First-principles data

trigonal Te (P3_121), (0001) surface, 8.0 Å slab by MACE-MPA-0 (machine-learned potential) (remark: doubtful) → surface energy γ 0.29 J/m²
LuOs3B2 (P6/mmm), Ru substituting for Os, 1 in 18 by DFT (PBE) (remark: doubtful: it includes the strain energy of another functional's geometry) → substitution energy -0.35 eV
In (Im-3m), (001) surface, 9.3 Å film by DFT (PBE) (remark: doubtful: the k-mesh, or the interpolation on it, may be too coarse) → N(E) within ~0.2 eV of EF 0.461 states/eV per atom
ordered InTe0.25Se0.5S0.25 (Cm) by PET-OMAD-S+D3(BJ) (machine-learned potential) → ΔHf -0.40 eV atom⁻¹
O2Si (I-4), (110) surface, 18.8 Å slab by PBE0@PBE → ionization potential 9.92 eV [measured: O2Si (amorphous): ionisation energy 9.4 eV]
Au4Cr (I4/m) by RPBE → N(E) within ~0.2 eV of EF 0.424 states/eV per atom, spin polarization near EF 20.17 %, largest atomic spin magnetic moment 3.999 Bohr magnetons [measured: ordered moment 3.2 μB (Au4X structure, for Cr, literature magnetic measurement)]
rutile HfO2, (001) surface, 11.2 Å slab by DFT (PBEsol) → E_vac − E_CBM 2.01 eV [measured: HfO2 (phase not stated): electron affinity 2.5 eV]
WSe2, neutral Se vacancy in a sheet, 36-atom cell by DFT (PBEsol) → ionization potential 5.17 eV